Computed values

Formula & Symmetry & Case & Functional & Remark & Result & expt. \\
\hline
Li$_{3}$Sn & Fm-3m & - & DFT-LDA & - & B$_{0}$ 34 GPa & - \\
C$_{7}$H$_{5}$P & Pc & uniaxial strain ∥ [010]: +1% & HSE06+D3 & - & length of lattice vector a 4.019 angstrom; unit-cell edge length b 5.826 angstrom; c lattice constant 13.92 angstrom; crystallographic density D$_{x}$ 1.229 g cm⁻³; mean nearest-neighbour (NN) spacing 1.164 angstrom; shortest P–X distance (X in the first shell) 1.715 angstrom & - \\
Cs4BeAs2 & R-3m & - & mBEEF & - & electron effective mass m* 0.36 m_e & - \\
Na$_{2}$PdNiH$_{6}$ & P-3m1 & - & DFT (PBEsol) & doubtful & ν$_{VRH}$ 0.300 & - \\
Ti$_{3}$MoCo$_{2}$ & P-3m1 & - & PET-OMat-S (machine-learned potential) & - & enthalpy of formation -0.33 eV atom⁻¹ & - \\
CaZrN$_{2}$ & I4$_{1}$/amd & - & PET-OMAD-S (machine-learned potential) & - & average volume per atom 12.9 Å^3/atom & - \\
ordered Hf$_{0.5}$Zr$_{0.5}$OSe & Pmm2 & - & DFT (PBEsol) & - & minimum optical phonon frequency ω$_{min}$ at the Γ point (imaginary modes negative) 53.84 cm-1 & - \\
chalcopyrite MgSiAs2 & I-42d & -1.5% biaxial strain in the (100) plane & r²SCAN0 & - & calculated direct gap E$_{g}$,dir 2.556 eV; median optical excitation energy 5.798 eV & unstrained MgSiAs2 (I-42d): band gap 1.83 eV \\
Sr$_{3}$TiPbO$_{7}$ & I4mm & - & r2SCAN meta-GGA & - & average volume per atom 14.3 Å^3/atom & - \\
ZrCrSi$_{4}$C$_{6}$ & Pmm2 & uniaxial strain ∥ [001]: -1% & r2SCAN meta-GGA & - & N(E) within ~0.4 eV of E$_{F}$ 0.142 states/eV per atom; spin polarization near the Fermi level 58.47 %; largest atomic spin magnetic moment 2.108 Bohr magnetons; strain energy 0.908 meV atom⁻¹; σ (uniaxial, tension positive) -2.514 GPa & - \\
ordered Cs$_{0.5}$Rb$_{1.5}$Cd$_{2}$OTe$_{2}$ & P1 & - & r2SCAN meta-GGA & - & orientationally averaged effective hole mass (harmonic average) 0.548 m_e & - \\
ordered Zr$_{0.75}$Hf$_{0.25}$Sb$_{0.5}$As$_{0.5}$ & P-6m2 & - & SevenNet-0 (machine-learned potential) & - & B$_{0}$ 96 GPa & - \\
Rh2Ni & P-3m1 & - & vdW-DF2 & - & calculated band gap 0.00 eV & - \\
C$_{18}$H$_{10}$Cl$_{2}$N$_{2}$O$_{4}$ & P2$_{1}$/c & at 6 gigapascals & BEEF-vdW & - & minimum optical phonon frequency ω$_{min}$ at the Γ point (imaginary modes negative) 52.28 cm-1 & - \\
Zn3STe2 & I212121 & - & PET-OMat-S (machine-learned potential) & - & B$_{0}$ 53 GPa & - \\
La2PbI2 & R-3m & - & evGW0@r²SCAN & - & onset energy of strong light absorption (abs. coeff. 10/μm) 1.055 eV; R(589 nm) 27.87 %; optical constant n at 589 nm 2.608; extinction coefficient k at 589 nm 1.202; optical constant n at 193 nm 1.632; extinction coefficient k at 193 nm 1.756 & - \\
SrSc$_{2}$ZrO$_{6}$ & P4/mmm & - & SevenNet-0 (machine-learned potential) & - & average volume per atom 12.9 Å^3/atom & - \\
Y$_{2}$MnS$_{4}$ & Fd-3m & ε = +3% along [001], all other strain components zero & HSE06 hybrid DFT & - & magnetic moment per atom 0.71 μB per atom & - \\
Li$_{2}$BaNb$_{2}$O$_{7}$ & I4/mmm & lattice parameters set to Li$_{2}$SrNb$_{2}$O$_{7}$ values & r2SCAN meta-GGA & - & electron effective mass m* 0.44 m_e & - \\
In$_{5}$N$_{2}$Sb$_{3}$ & Imm2 & - & DFT (PBEsol) & - & N(E) within ~0.2 eV of E$_{F}$ 0.252 states/eV per atom & - \\
ordered Sc$_{2}$S$_{0.5}$Te$_{2.5}$ & C2/m & - & DFT (PBEsol) & - & enthalpy of formation -1.28 eV atom⁻¹ & - \\
C$_{5}$H$_{10}$N$_{2}$S$_{2}$ & C2/c & - & rVV10 & - & enthalpy of formation -0.09 eV atom⁻¹ & - \\
cubic In$_{2}$Ge$_{2}$O$_{7}$ & - & - & GLLB-SC & - & electron effective mass m* 0.26 m_e & - \\
Ca5P8 & C2/m & -1% biaxial strain in the (001) plane & r2SCAN meta-GGA & - & orientationally averaged effective hole mass (harmonic average) 0.609 m_e; strain energy 1.892 meV atom⁻¹; ⟨σ$_{∥}$⟩ (tension positive) -1.301 GPa & - \\